At the r2SCAN level, AlFeN2(1 1 4) surface (space group P-4m2, tetragonal) shows a VBM depth below vacuum of 4.5 eV. At the r2SCAN level, Zr14Al3Ca2N19 (space group R3m, rhombohedral) shows a bulk elastic modulus of 228 GPa. At the r2SCAN+rVV10 level, Sc3As2Te (space group P-3m1, trigonal) shows a calculated density of 5.22 g/cm3, a formation energy with respect to competing phases of 24 meV atom⁻¹, a cohesive energy Ec of 5.12 eV per atom and a total density of states (TDOS) at EF of 0.27 per eV per atom. According to r2SCAN, MoCrN4 (space group P-6m2, hexagonal) has a formation enthalpy of -0.3 eV per atom. According to r2SCAN+U, MoO2H (space group I4/m, tetragonal) has a magnetization M of 0.0 μ_B/atom. At the HSE06 level, XeF2 (space group I4/mmm) shows a calculated minimum direct energy gap of 4.30 eV. At the r2SCAN+rVV10 level, SnHo4Te3 (space group I4/mmm, tetragonal) shows a formation enthalpy of -1.4 eV per atom. According to r2SCAN+D4, GeSi2As (space group P-3m1, trigonal) has a formation enthalpy of 0.0 eV per atom. At the r2SCAN level, Rb6K6WO6 (space group R-3) shows a smallest principal value of ħω_p of 2.02 eV, a ratio of the second-largest to the largest principal plasma energy of 1, a fraction of incident solar radiation absorbed by a flat surface of 57 %, a visible light transmission (VLT) at 10 nm film thickness of 94 %, a localised surface plasmon Q factor (−ε1/ε2) for 633 nm light of 0.58 and a 633 nm reflectivity of 35 %. At the r2SCAN level, WTi (space group C2/m, monoclinic) shows a magnetization M of 0.0 μ_B/atom. According to HSE06, Ca2Pb (space group Pnma) has a calculated energy band gap of 0.4 eV. Experimentally, it has a band gap of 0.46 eV (temperature dependence of resistivity). At the Slack's formula on r2SCAN+U's elastic constants level, VTl2O3 (space group P2_1/m, monoclinic) shows a lattice thermal conductivity at 300 K from the Slack model of 0.5 W/mK. According to r2SCAN, NdZn2GaGe (space group I4mm) (remark: 4f levels left out) has a calculated energy band gap of 0.0 eV. At the r2SCAN+rVV10 level, InZn2PSe2 (space group R3m, rhombohedral) shows a formation enthalpy of -0.6 eV per atom. At the r2SCAN level, AlIrSc (space group Cmcm, orthorhombic) shows a calculated density of 8.52 g/cm3, a formation energy with respect to competing phases of 71 meV atom⁻¹, a cohesive energy Ec of 5.90 eV per atom and a total density of states (TDOS) at EF of 0.59 per eV per atom. According to r2SCAN+rVV10, Cd2Hg13As8Cl12 (space group P2_1/c, monoclinic) has a bulk elastic modulus of 40 GPa. At the r2SCAN+rVV10 level, Ta2AsTe (space group P-6m2) shows a volume per atom of 19 Å3/atom. According to r2SCAN, Ca2NiCuH6 (space group Fm-3m) has a formation enthalpy of -0.4 eV per atom. According to r2SCAN, the (311) surface of Zr3Al3N (space group Fd-3m) has a surface energy σ of 1.9 J/m2. At the r2SCAN level, Ir3ScSi7 (space group R-3c, rhombohedral) shows a direction-averaged CLTE at 300 K (full QHA with r2SCAN) of 6.9 10⁻⁶/K and a fraction of the positive contribution to thermal expansion canceled by modes with negative Grüneisen parameters at 300 K (r2SCAN) of 0.00 %. At the r2SCAN+rVV10 level, Cd2MgSb2 (space group I4_1/acd, tetragonal) shows a volume per atom of 30 Å3/atom. At the r2SCAN+U level, MnCuGd2O6 (space group P2_1/c, monoclinic) shows a formation enthalpy of -2.7 eV per atom. According to r2SCAN+U, the (210) surface of BaLu2MnO5 (space group Pnma) has a surface energy σ of 1.2 J/m2. According to r2SCAN, Sc2PS (space group R-3m, rhombohedral) has a transport spin polarization (negative if minority spins dominate) of 0.00 %, a ħω_p (minimum over directions) of 4.65 eV, an intraband plasma frequency maximised over crystal directions of 5.11 eV, a ρλ of 14.2 10⁻¹⁶ Ω m², a (ρλ)_min (best transport axis) of 13.6 10⁻¹⁶ Ω m² and a worst-axis ρλ product of 15.6 10⁻¹⁶ Ω m².